First-principles data

Q: What does PBEsol+SOC give for EuCl2(010) (space group No. 62) (d_slab = 8.8 Å)?
A: The maximum site-projected spin moment is 6.644 Bohr magnetons and the maximum absolute m_orb over all atomic sites is 0.036 Bohr magnetons.

Q: What does HISS give for a (010) film of Sr2FeTaO6 (about 11 Å thick) (remark: not the ground state)?
A: The maximum site-projected spin moment is 4.178 Bohr magnetons.

Task: estimate the r²SCAN+rVV10 result for the (010) surface of HfMnO4 (space group P2/c) (15.4 Å film) (remark: not the ground state).
Answer: maximum site-projected spin moment 2.562 Bohr magnetons

Task: estimate the GGA-PBEsol result for CuRaB2O5 (space group No. 5).
Answer: maximum site-projected spin moment 0.595 Bohr magnetons

Q: What does GGA-PBEsol give for zircon-type CrEuO4?
A: The maximum site-projected spin moment is 6.380 Bohr magnetons.

Q: What does HSE06 give for Zn2MnN3 (space group No. 36) (remark: not the ground state)?
A: The maximum site-projected spin moment is 1.979 Bohr magnetons.

Task: estimate the MS-PBEl result for Fe2Sr2CaBa3O12 (space group No. 81).
Answer: maximum site-projected spin moment 2.329 Bohr magnetons

Task: estimate the TASK result for the point defect In_Sr (10-fold site) in palmierite-type V2Sr3O8 (with 16.7% indium).
Answer: maximum site-projected spin moment 0.475 Bohr magnetons

Q: What does r²SCAN give for OsCoF6 (space group No. 148)?
A: The maximum site-projected spin moment is 2.711 Bohr magnetons.

Q: What does r²SCAN+D3(BJ)-ATM give for H substituting for O in scheelite-type SrMoO4 (space group I41/a) (12.5% H) (remark: doubtful: differences from other cells or methods may come from unequal k-meshes, smearings or other settings)?
A: The maximum site-projected spin moment is 0.455 Bohr magnetons.

Experiment gives CoLa2Ba2Te2O12 (R-3) an ordered moment of 0.63 μB (for Co, 1.6 K, powder neutron diffraction).
Q: What does r²SCAN give for CoLa2Ba2Te2O12 (space group No. 148)?
A: The maximum site-projected spin moment is 2.635 Bohr magnetons.

Task: estimate the HSE06+D3(BJ) result for the neutral point defect Va_H (site 4 of 4) in AgCN4H4 (space group No. 2) (supercell of 40 atoms) (remark: doubtful: differences from other cells or methods may come from unequal k-meshes, smearings or other settings).
Answer: maximum site-projected spin moment 0.201 Bohr magnetons

Q: What does r²SCAN give for P substituting for O (site 1 of 4) in Bi2Fe4O9 (space group Pbam) (1 in 18) (remark: not the ground state)?
A: The maximum site-projected spin moment is 4.045 Bohr magnetons.

Q: What does r²SCAN give for NiNa2RbO2 (space group No. 139)?
A: The maximum site-projected spin moment is 0.781 Bohr magnetons.

Q: What does BLYP give for a neutral Ge vacancy (next to 3 Ca and 6 Mg) in CaMgGe (space group P31m) (27-atom cell)?
A: The maximum site-projected spin moment is 0.000 Bohr magnetons.

Task: estimate the B3PW91 result for FePdCl4 (space group No. 82).
Answer: maximum site-projected spin moment 3.561 Bohr magnetons

Task: estimate the HSE12s result for Li2UN2 (space group P-3m1).
Answer: maximum site-projected spin moment 1.652 Bohr magnetons

Q: What does GGA-PBEsol give for MnTl2NaCl6 (space group No. 87)?
A: The maximum site-projected spin moment is 3.518 Bohr magnetons.

Q: What does HSE06 give for the point defect Ru_Ag in 3R-AlAgO2 (site fraction 1/7) (remark: doubtful: differences from other cells or methods may come from unequal k-meshes, smearings or other settings)?
A: The maximum site-projected spin moment is 1.782 Bohr magnetons.

Task: estimate the HSE06 result for the (100) surface of GdZnAsO (space group P4/nmm) (5.9 Å film).
Answer: maximum site-projected spin moment 6.855 Bohr magnetons

Task: estimate the PBEsol+U result for the point defect Ru_Fe in Fe2HfSr3O9 (space group No. 164) (site fraction 1/6) (remark: doubtful: the cells may differ in a second way, such as a distortion that only some of them made, so their differences needn't come from the stated change).
Answer: maximum site-projected spin moment 3.920 Bohr magnetons

Task: estimate the HSE06 result for CrNaCs2F6 (space group No. 225).
Answer: maximum site-projected spin moment 2.596 Bohr magnetons

Q: What does r²SCAN give for an ultrathin sheet of CoC4N2H4Cl2?
A: The maximum site-projected spin moment is 2.618 Bohr magnetons.

Q: What does r²SCAN give for Tl2MnCl6 (space group Fm-3m)?
A: The maximum site-projected spin moment is 2.974 Bohr magnetons.

Q: What does rVV10 give for an ultrathin sheet of Mn2PbI6 (space group No. 12) (2L)?
A: The maximum site-projected spin moment is 4.534 Bohr magnetons.

Q: What does optB88-vdW give for Sb substituting for O in AgNCO (space group P21/m) (1 in 8) (remark: doubtful: differences from other cells or methods may come from unequal k-meshes, smearings or other settings)?
A: The maximum site-projected spin moment is 0.230 Bohr magnetons.

Task: estimate the r²SCAN result for VCsSSe2(010) (space group No. 2) (d_slab = 13.1 Å).
Answer: maximum site-projected spin moment 1.443 Bohr magnetons

Q: What does HSE03 give for MnTeMoO6 (space group No. 18) (remark: not the ground state)?
A: The maximum site-projected spin moment is 4.394 Bohr magnetons.

Q: What does HISS give for AuMnO3(100) (space group No. 11) (d_slab = 4.4 Å) (remark: not the ground state)?
A: The maximum site-projected spin moment is 3.490 Bohr magnetons.

Q: What does GGA-PBEsol give for Nd2O2S(10-11) (space group No. 164) (d_slab = 9.0 Å)?
A: The maximum site-projected spin moment is 2.853 Bohr magnetons.

Q: What does SCAN+rVV10 give for tetragonal Mo3Gd2O12?
A: The maximum site-projected spin moment is 6.826 Bohr magnetons.

Q: What does mBEEF give for the point defect S_F in cubic TiRb2F6 (space group No. 225) (site fraction 1/24) (remark: doubtful: the result may have an error that comes from the set-up or the analysis)?
A: The maximum site-projected spin moment is 0.561 Bohr magnetons.